Simulation summary

ZrGeSi4N8 (space group No. 6) by GFN1-xTB (tight binding) => volume 12 Å³ per atom
zinc blende cadmium(II) selenide (space group No. 216) by DFT-PBE => volume 30 Å³ per atom; vs experiment: CdSe (P63mc): volume 28.05 Å³/atom (diffraction)
Ca2Sn2SiGeO10 (space group C2) by rigid-ion Morse (force field) => volume 13 Å³ per atom
Hg3BiSbS2Cl8 (space group No. 8) by r²SCAN+D3(BJ) => volume 27 Å³ per atom
Ga3N2As (space group No. 44) by MACE-MPA-0 (machine-learned potential) => volume 15 Å³ per atom
Li3InGa (space group No. 160) by DFT-PBE => volume 17 Å³ per atom
BaBiO2Cl (space group Cmcm) by revPBE => volume 25 Å³ per atom
Sn2CGe (space group R3m) by DFT-PBEsol => volume 22 Å³ per atom